DFT results

Crystal	Space group	Case	expt.	Method	Result
monoclinic Y4Ga2O (yttrium gallium oxide)	P21/m	-	-	r2SCAN	average volume per atom 24.4 A^3/atom
W3MoSe8	P-6m2	V on W's site	-	r²SCAN+rVV10, against HSE06's band edges	acceptor ionisation energy (EA − EV) 0.31 eV; depth ΔE of the deepest defect level from the closer of Ec and Ev 0.31 eV; defect emission peak energy 1.10 eV; classical capture barrier 30.52 eV
LiIrO4	P21/c	-	-	r2SCAN	computed energy band gap 0.00 eV
cubic Zr3Zn2O (zirconium zinc oxide)	P4132	interstitial zinc (Zn_{i})	-	r2SCAN	binding energy Eb of one inserted Zn atom -1.88 eV; intercalation voltage for one added Zn atom -0.94 V; effective volume of one added zinc atom 18.0 Å^3; change in total magnetization of the cell upon insertion of one Zn atom -1.72 Bohr magnetons
orthorhombic silver thiophosphate	Pmn21	-	band gap = 2.43 eV (powder, diffuse reflectance)	HSE06	computed energy band gap 2.25 eV
orthorhombic K2Zn5As4 (potassium zinc arsenide)	Cmcm	(001) surface	-	r2SCAN	E_surf 0.49 J/m²
monoclinic AgGe3Te4	Pm	neutral tellurium vacancy (V_{Te}), Te-rich growth conditions	-	r2SCAN	E_form 1.17 eV
monoclinic Li2In2GeSe6(110) surface	Cc	-	-	r²SCAN+rVV10	E_surf 0.38 J/m²